{"formula": "InGa3N4", "sg": "I-42m", "case": "neutral F interstitial, 32-atom cell", "xc": "hybrid DFT (HSE06)", "calculated width of the largest electronic gap close to E_F [eV]": 2.117, "calculated highest occupied to lowest unoccupied eigenvalue gap [eV]": 0.000, "measured": "InGa3N4 (alloy, P63mc): band gap = 2.55 eV (film, 105 nm, 295 K, optical transmission)"}
{"formula": "trigonal CoPt2Ni3 (11-20) surface", "sg": "P3m1, No. 156", "case": "3.9 Å thin film", "xc": "DFT (r2SCAN)", "DOS within ~0.2 eV of E_F [states/eV per atom]": 0.938, "degree of spin polarisation around E_F [%]": -54.54, "largest on-site spin moment [μ_B]": 2.189}
{"formula": "orthorhombic La2RhSn4 (010) surface", "sg": "Amm2, No. 38", "case": "11.5 Å thin film", "xc": "PET-MAD-S 1.6 (machine-learned potential)", "remark": "doubtful: the cell's symmetry or starting geometry may have kept it from a lower structure", "γ_surf [J/m^2]": 1.05}
{"formula": "trigonal Zr2Pt3S5Se5", "sg": "P3m1, No. 156", "case": "neutral Se vacancy (site 5 of 5), 45-atom supercell", "xc": "r2SCAN+rVV10", "calculated width of the largest electronic gap close to E_F [eV]": 0.246, "calculated highest occupied to lowest unoccupied eigenvalue gap [eV]": 0.000}
{"formula": "rhombohedral ordered ZnS0.25Te0.75", "sg": "R3m, No. 160", "case": "neutral S vacancy, 32-atom cell, μ_i = μ_i(pure element)", "xc": "hybrid DFT (HSE06)", "remark": "doubtful: it includes the strain energy of another functional's geometry", "energy of formation [eV]": 3.24}
{"formula": "triclinic Au2Cu13", "sg": "P-1, No. 2", "case": "Cd-for-Au substitution, 1 of 4 replaced", "xc": "hybrid DFT (HSE06)", "DOS within ~0.4 eV of E_F [states/eV per atom]": 0.236}
{"formula": "tetragonal Cs4Ca4AsPSb2", "sg": "I4mm, No. 107", "xc": "r2SCAN-L", "average electron effective mass [m0]": 0.55}
{"formula": "Ti3Fe2Pd", "case": "(110)-oriented film, around 8 Å in thickness, indices relative to the ordered structure's axes", "xc": "hybrid DFT (HSE06)", "calculated electronic band gap [eV]": 0.00}
{"formula": "orthorhombic AgCu5 (110) surface", "sg": "Amm2, No. 38", "case": "4.4 Å thin film", "xc": "DFT (r2SCAN)", "work function [eV]": 4.26}
{"formula": "monoclinic ZrNbSe2Te2", "sg": "P2/m, No. 10", "case": "neutral Se vacancy, 24-atom supercell", "xc": "SOGGA", "DOS within ~0.4 eV of E_F [states/eV per atom]": 0.490}
{"formula": "rhombohedral BiAlO3", "sg": "R3c", "case": "Ga substituting for Al, 1 in 8", "xc": "evGW0@r2SCAN", "calculated width of the largest electronic gap close to E_F [eV]": 4.059, "calculated highest occupied to lowest unoccupied eigenvalue gap [eV]": 4.059}
{"formula": "A15 Mo3Ge", "sg": "Pm-3n", "case": "Ni substituting for Ge, 12.5% Ni", "xc": "DFT (r2SCAN)", "lattice parameter a [angstrom]": 4.925, "mean distance between the dopant and its 12 nearest neighbours [angstrom]": 2.724, "atomic volume change ΔΩ/Ω_0 [%]": -0.469}
{"formula": "monoclinic MgLa4Ag2Zn", "sg": "C2/m, No. 12", "xc": "DFT (PBEsol)", "calculated electronic band gap [eV]": 0.00}
{"formula": "tetragonal Fe4CoPdNi2 (100) surface", "sg": "I4mm, No. 107", "case": "9.0 Å thin film", "xc": "DFT (LDA)", "calculated electronic band gap [eV]": 0.00}
{"formula": "orthorhombic Fe2GeO5 (001) surface", "sg": "Cmcm, No. 63", "case": "4.7 Å thin film", "xc": "hybrid DFT (HSE06)", "net magnetic moment μ [μ_B/atom]": 1.00}
{"formula": "rhombohedral Ta2VC2 (11-20) surface", "sg": "R-3m, No. 166", "case": "7.7 Å thin film", "xc": "DFT (r2SCAN)", "work function [eV]": 3.51}
{"formula": "monoclinic Sc3AlO6", "sg": "C2/m, No. 12", "case": "neutral Sc vacancy (6-fold site), 40-atom cell, μ_i = μ_i(pure element)", "xc": "DFT (PBEsol)", "energy of formation [eV]": 12.04}
{"formula": "hexagonal Ba3RuN3 (0001) surface", "sg": "P63/m, No. 176", "case": "10.9 Å thin film", "xc": "DFT (LDA)", "remark": "doubtful: it includes the strain energy of another functional's geometry", "γ_surf [J/m^2]": 0.75}
{"formula": "hexagonal BaPdO3 (11-20) surface", "sg": "P63mc, No. 186", "case": "8.5 Å thin film", "xc": "hybrid DFT (HSE06)", "calculated E_g^dir [eV]": 2.978}
{"formula": "cubic ScZrZn2", "sg": "Fm-3m, No. 225", "case": "neutral Zr-on-Sc antisite, 32-atom cell, μ_i = μ_i(pure element)", "xc": "DFT (r2SCAN)", "energy of formation [eV]": 0.04}
{"formula": "hexagonal Sc4InSnC2 (11-20) surface", "sg": "P-6m2, No. 187", "case": "8.3 Å thin film", "xc": "r2SCAN+SOC", "work function [eV]": 3.13}
{"formula": "monoclinic GaAl2P3", "sg": "Pm, No. 6", "case": "S-for-P substitution (site 4 of 6), 1 of 12 replaced", "xc": "hybrid DFT (HSE06)", "remark": "doubtful: it includes the strain energy of another functional's geometry", "substitution energy E_sub [eV]": 0.71}
{"formula": "monoclinic CsSc3Cu2Te6", "sg": "C2/m, No. 12", "case": "neutral Sc-on-Te antisite (next to 3 Cu and 2 Sc), 36-atom supercell", "xc": "r2SCAN+rVV10", "remark": "doubtful: the moment doesn't fit the electron count, so bands are partly filled on this k-mesh", "cell spin magnetic moment [μ_B]": 2.467, "largest on-site spin moment [μ_B]": 0.807}
{"formula": "triclinic Mg2AgPd3Al4", "sg": "P1, No. 1", "xc": "SOGGA", "volume [Å³/atom]": 16.0}